First-principles data

Formula & Symmetry & Functional & Result & lab value \\
\hline
Mg3TeSe2 & Cc & r2SCAN+rVV10 & ΔH_f -1.30 eV/atom & - \\
hexagonal ZrN (zirconium nitride) & P6_3/mmc & anisotropic Eliashberg theory in r2SCAN & superconducting transition temperature from anisotropic Eliashberg theory with the r2SCAN functional 0.0 K & ZrN (Fm-3m): superconducting temperature = 10 K \\